DFT results

| Formula | Space group | Case | Functional | Remark | Result | measured |
|---|---|---|---|---|---|---|
| CsTlHfF6 | P312 | - | LDA | - | heat of formation -3.30 eV per atom | - |
| PdSi2 | I4/mcm | on the lattice of CoSi2 | PBEsol | - | mean density of states in a window of roughly ±0.2 eV centred on EF 0.233 states/eV per atom | - |
| hexagonal Ti2Te | #194 | - | BEEF-vdW | - | cell volume per atom 20.2 Å³/atom | - |
| γ-TiAl | P4/mmm | - | PBEsol | - | wavenumber of the lowest-lying optical phonon at the Brillouin zone centre (negative if imaginary) 272.2 cm-1 | - |
| tetragonal Cd2SSe | #141 | at 2 GPa | SevenNet-l3i5 (machine-learned potential) | - | cell volume per atom 21.7 Å³/atom | - |
| orthorhombic K2NaH2F | #63 | - | AM05 | doubtful: it includes the strain energy of another functional's geometry | heat of formation -0.96 eV per atom | - |
| tetragonal BaSr2InO | #123 | - | HSE06 | - | wavenumber of the lowest-lying optical phonon at the Brillouin zone centre (negative if imaginary) 68.56 cm-1 | - |
| 1T-HfS2 | P-3m1 | at 1.5 GPa | r2SCAN+D3(BJ) | - | cell volume per atom 21.3 Å³/atom | - |
| orthorhombic CoNiPd | #44 | - | MACE-MPA-0 (machine-learned potential) | without LO-TO splitting | highest optical phonon frequency at Γ 210 cm-1 | - |
| tetragonal AlGaSe5 | #82 | - | PBEsol | - | arithmetic mean of the Voigt and Reuss shear moduli 23.77 GPa; isotropic Young's modulus in the Voigt–Reuss–Hill (VRH) scheme 54.76 GPa; single-crystal elastic constant C11 58.17 GPa; single-crystal elastic constant C12 -6.41 GPa; single-crystal elastic constant C13 13.61 GPa | - |
| rhombohedral Lu2AsBi | #166 | on the lattice of La2AsBi | HSE06 | without LO-TO splitting | highest optical phonon frequency at Γ 116 cm-1 | - |
| rhombohedral Al2AsSb | #160 | - | SG4 | - | hole effective mass mh* harmonically averaged over directions 0.191 m₀ | - |
| rhombohedral Hf2InN | #166 | - | mBEEF | doubtful: it includes the strain energy of another functional's geometry | heat of formation -1.06 eV per atom | - |
| AsSeCl | P21/m | - | RPA@r2SCAN | doubtful: it includes the strain energy of another functional's geometry | heat of formation -0.35 eV per atom | - |
| hexagonal BaAu2 | #191 | - | LDA | doubtful | mean density of states in a window of roughly ±0.2 eV centred on EF 0.367 states/eV per atom; average vF 5.993 10⁵ m/s | - |
| monoclinic copper germanium sulfide | - | - | PET-MAD-S 1.6 (machine-learned potential) | without LO-TO splitting | highest optical phonon frequency at Γ 387 cm-1 | - |
| orthorhombic strontium peroxide (SrO2) | #63 | +2% biaxial strain in the (001) plane | AM05 | - | average high-frequency dielectric constant 2.765; orientationally averaged refractive index in the long-wavelength limit 1.663 | - |
| chalcopyrite CuBSe2 | I-42d | +0.5% biaxial strain in the (001) plane | r2SCAN | - | a-axis lattice constant 5.313 Å; lattice constant c 9.621 Å; density ρ 5.681 g/cc; mean nearest-neighbor separation 2.166 Å; d_min(B–first shell) 2.092 Å; d_max from B to its first coordination shell 2.092 Å | - |
| TaNb5Si4 | P4/m | - | optB88-vdW | - | mean density of states in a window of roughly ±0.4 eV centred on EF 0.577 states/eV per atom; Nb3Si2–Ta3Si2 mixing energy (P4/mbm endmembers as reference) -11.84 meV atom⁻¹ | - |
| orthorhombic Al5P3As2 | #44 | - | GFN1-xTB (tight binding) | - | cell volume per atom 21.4 Å³/atom | - |
| Ca2SnGeS4 | P2/m | - | PBEsol | - | heat of formation -1.23 eV per atom | - |
| cubic Ti7Ge | #200 | - | r2SCAN | - | mean density of states in a window of roughly ±0.2 eV centred on EF 1.492 states/eV per atom | - |
| rocksalt tin(II) telluride | #225 | - | PBEsol | - | cell volume per atom 31.0 Å³/atom | volume 31.45 Å³/atom (diffraction) |
| ferroelectric LN | #161 | - | HSE06 | without LO-TO splitting | highest optical phonon frequency at Γ 915 cm-1 | LiNbO3 (R-3): highest zone-centre phonon 738 cm⁻¹ (powder, Raman scattering) |
| rhombohedral Nb3Co4Zn | #166 | - | PBEsol | - | single-crystal elastic constant C13 149.7 GPa; single-crystal elastic constant C33 308.4 GPa; single-crystal elastic constant C44 18.90 GPa; maximum spin magnetic moment on a single atom 1.191 μ_B; Poisson's ratio (Voigt–Reuss–Hill average) 0.412; speed of sound (longitudinal, polycrystalline) 5.326 km/s | - |
| orthorhombic HfPb2GeO8 | #47 | - | r2SCAN+rVV10 | - | average electron effective mass 0.18 m₀ | - |
| orthorhombic Al3P2As | #21 | at 4.5 GPa | HSE06 | - | theoretical direct gap Eg,dir 2.094 eV | - |
| PtNiCu6 | P4/mmm | - | r2SCAN-L | - | cell volume per atom 12.1 Å³/atom | - |
| rhombohedral SnHfO3 | #160 | - | PBEsol | - | cell volume per atom 14.2 Å³/atom | - |
| cubic CaSrAgGa | #216 | - | PBEsol | - | wavenumber of the lowest-lying optical phonon at the Brillouin zone centre (negative if imaginary) 62.49 cm-1; electron-phonon interaction constant lambda 0.481; conduction-electron mean free path at 300 K 4.805 nm | - |
| orthorhombic Mg2GaGe | #38 | - | PET-MAD-S 1.6 (machine-learned potential) | without LO-TO splitting | highest optical phonon frequency at Γ 288 cm-1 | - |
| tetragonal CoNi3 | #139 | - | EAM (force field) | - | wavenumber of the lowest-lying optical phonon at the Brillouin zone centre (negative if imaginary) 205.3 cm-1 | - |